{"compound": "ThCr2Si2-type As2BaPd2", "method": "r2SCAN", "volume [Å³/atom]": 21.3}
{"compound": "GeOSc", "space_group": "P4/nmm, #129", "method": "r2SCAN", "volume [Å³/atom]": 15.6}
{"compound": "AgAlTe2", "space_group": "I-42d, #122", "method": "r2SCAN+rVV10", "volume [Å³/atom]": 30.2, "observed": "volume = 29.31 Å³/atom (diffraction)"}
{"compound": "Hf5N5Zr", "space_group": "C2/m, #12", "method": "r2SCAN", "volume [Å³/atom]": 12.7}
{"compound": "ScTe2", "space_group": "Immm, #71", "method": "r2SCAN+U+rVV10", "volume [Å³/atom]": 27.0}
{"compound": "FeCo6", "space_group": "C2/m", "method": "r2SCAN+rVV10", "volume [Å³/atom]": 10.9}
{"compound": "La4Pt3Te", "space_group": "Cmcm, #63", "method": "r2SCAN+rVV10", "volume [Å³/atom]": 27.2}
{"compound": "CrF4Na", "space_group": "P21/c, #14", "method": "r2SCAN+U", "volume [Å³/atom]": 12.4, "observed": "volume = 12.66 Å³/atom (diffraction)"}
{"compound": "NaBaFe4As4", "space_group": "Cmmm", "method": "r2SCAN", "volume [Å³/atom]": 20.6}
{"compound": "Ti2SnO6", "space_group": "P-31m", "method": "r2SCAN", "volume [Å³/atom]": 10.8}
{"compound": "In7Pb2", "space_group": "P-31m, #162", "method": "r2SCAN", "volume [Å³/atom]": 27.5}
{"compound": "Ga2O8Si3", "space_group": "P-1, #2", "system": "nonmagnetic calculation", "method": "r2SCAN", "volume [Å³/atom]": 14.3}
{"compound": "Na2O4SnZn", "space_group": "Pc, #7", "method": "r2SCAN+rVV10", "volume [Å³/atom]": 14.3}
{"compound": "As2AuPd7", "space_group": "I4/mmm, #139", "method": "r2SCAN", "volume [Å³/atom]": 16.2}
{"compound": "vacancy-ordered double perovskite Cl6Cs2W", "space_group": "Fm-3m, #225", "method": "r2SCAN+rVV10", "volume [Å³/atom]": 29.3, "observed": "volume = 29.87 Å³/atom (293 K, diffraction)"}
{"compound": "α-SnS", "space_group": "Pnma", "method": "optB88-vdW", "volume [Å³/atom]": 25.4, "observed": "volume = 24.31 Å³/atom (diffraction)"}
{"compound": "Bi2OS2", "space_group": "P4/nmm", "method": "r2SCAN+rVV10", "volume [Å³/atom]": 21.7}
{"compound": "AgBaErS3", "space_group": "C2/m, #12", "method": "HSE06", "volume [Å³/atom]": 24.4, "observed": "volume = 24.02 Å³/atom (diffraction)"}
{"compound": "C40 Si2Ta", "method": "r2SCAN", "volume [Å³/atom]": 14.4, "observed": "volume = 14.47 Å³/atom (diffraction)"}
{"compound": "alpha-Si3Ta5", "method": "r2SCAN", "volume [Å³/atom]": 15.8, "observed": "volume = 15.76 Å³/atom (diffraction)"}
{"compound": "SrCuSF", "space_group": "P4/nmm", "method": "r2SCAN+rVV10", "volume [Å³/atom]": 16.5, "observed": "volume = 16.94 Å³/atom (diffraction)"}
{"compound": "Ag5Cl12In2", "space_group": "C2/m, #12", "method": "HSEsol", "volume [Å³/atom]": 23.9}
{"compound": "In3Se3Te", "space_group": "C2/m, #12", "method": "r2SCAN+rVV10", "volume [Å³/atom]": 28.0}
{"compound": "MnFeGa2", "space_group": "I4/mmm", "method": "r2SCAN", "volume [Å³/atom]": 13.4}